Calculated properties

B2 MgAg (Pm-3m) by LDA → average volume per atom 17.0 Å³ per atom [measured: volume = 18.00 Å³/atom (diffraction)]
InN, under an applied pressure of 5 GPa by GFN1-xTB (tight binding) → average volume per atom 16.5 Å³ per atom [measured: InN (P63mc) at ambient pressure: volume = 15.39 Å³/atom (diffraction)]
zinc-blende AlP (F-43m, #216), under an applied pressure of 3 GPa by GFN1-xTB (tight binding) → average volume per atom 20.7 Å³ per atom
Sr3PbSe4 (Pm-3m) by GLLB-SC → CBM effective mass 0.19 m_0
zinc-blende Si0.5Ge0.5, biaxially strained by +1% in the (001) plane, cell otherwise fixed by BLYP → harmonic average of the effective mass of holes over crystal directions 0.069 m_0, E_strain 1.980 meV atom⁻¹, mean in-plane stress σ_∥ (positive = tensile) 1.442 GPa
hexagonal YSi2 by LDA → average DOS within approximately ±0.2 eV of the Fermi level 0.603 states/eV per atom, Fermi velocity averaged over the Fermi surface 6.733 10⁵ m/s
PbCa3Te4 (Pm-3m, #221) by PET-OMAD-S (machine-learned potential) → heat of formation -1.33 eV/atom
K3P (Fm-3m, #225) by HSE06@PBE → calculated energy band gap 1.62 eV